First-principles data

With r2SCAN+rVV10, we obtain for Bi2InTe3 [#164] a volume of 35.2 Å3/atom.

With r2SCAN+U, we obtain for CdMn2UO6 [Ibca] a volume of 13.4 Å3/atom.

With r²SCAN, we obtain for Sr3Y2P4 [#62] a volume of 28.3 Å3/atom.

With r2SCAN+rVV10, we obtain for Cd4AlPTe4 [#4] a volume of 31.3 Å3/atom.

Calculations on In2NbO3 [#14] with r²SCAN yield a volume of 16.7 Å3/atom.

Calculations on MoSbO4 [#33] with r2SCAN+rVV10 yield a volume of 13.0 Å3/atom.

With r2SCAN+U, we obtain for Cu2FeF6 [#14] a volume of 11.6 Å3/atom.

With r2SCAN+rVV10, we obtain for SnMoO3 [#160] a volume of 14.2 Å3/atom.

With r²SCAN, we obtain for Ba3Sn3Bi4 [Cm] a volume of 36.4 Å3/atom.

Calculations on Ag4ZnS3 [#2] with r2SCAN+rVV10 yield a volume of 19.7 Å3/atom.

With r2SCAN+rVV10, we obtain for SbSe3 [#1] a volume of 27.7 Å3/atom.

With r2SCAN+U, we obtain for MnIr2O5 [#194] a volume of 11.2 Å3/atom.

Calculations on PtGaTaTe5 [C2/m] with r2SCAN+rVV10 yield a volume of 27.6 Å3/atom.

With HSE06, we obtain for Sr3La3Al3Ti2ReO18 [#8] a volume of 11.4 Å3/atom.

Calculations on IrAsS3 [#9] with r2SCAN+rVV10 yield a volume of 19.9 Å3/atom.

Calculations on CaHg2As2 [#164] with r²SCAN yield a volume of 24.7 Å3/atom.

Calculations on HfZnP [#6] with r2SCAN+rVV10 yield a volume of 16.7 Å3/atom.

With r2SCAN+U, we obtain for BiCuO3 [#227] a volume of 12.5 Å3/atom.

Calculations on Ta2N (ditantalum nitride) [#141] (ISPIN = 1) with r²SCAN yield a volume of 13.2 Å3/atom.

Calculations on HoIr3 [Pm-3m] with GGA-PBEsol yield a volume of 15.9 Å3/atom.

With r²SCAN, we obtain for ScZn2Ge3 [#156] a volume of 19.1 Å3/atom.

Calculations on A15 Nb3Si [Pm-3n] with r²SCAN yield a volume of 16.6 Å3/atom. Measurements on Nb3Si (Pm-3m) find a volume of 18.79 Å³/atom (diffraction).

Calculations on HgCd2Te3 [#44] with r²SCAN yield a volume of 35.4 Å3/atom.

Calculations on CuSn3As5 [#1] with r2SCAN+rVV10 yield a volume of 25.8 Å3/atom.